Crystal & System & Theory & Volume per atom [Å³/atom] & experiment \\
\hline
B2 CdO & external pressure of 12 GPa & LDA & 10.8 & CdO (Fm-3m) at ambient pressure: volume = 12.95 Å³/atom (diffraction) \\